| crystal | symmetry | measured | method | volume [Å³ per atom] |
|---|---|---|---|---|
| Ag₃Mg₂Sr | Cmmm, #65 | - | r²SCAN | 23 |
| AgGe3SbTe5 | R3m | - | r²SCAN+rVV10 | 27 |
| Cs2RbKCl4 | P4/mmm | - | r²SCAN+rVV10 | 31 |
| RhAsO | Pca2₁, #29 | - | r²SCAN+rVV10 | 13 |
| Sn₄Pd | Im3̄m, #229 | Sn4Pd (Aea2): volume = 23.55 Å³/atom (diffraction) | r²SCAN | 26 |
| ScCsF₄ | P4/mmm, #123 | - | r²SCAN | 19 |
| Ga₃ReTi₄ | I4/mcm, #140 | - | PBE | 16 |
| Pb₄Tm₂NaK | P4/mmm, #123 | - | r²SCAN | 29 |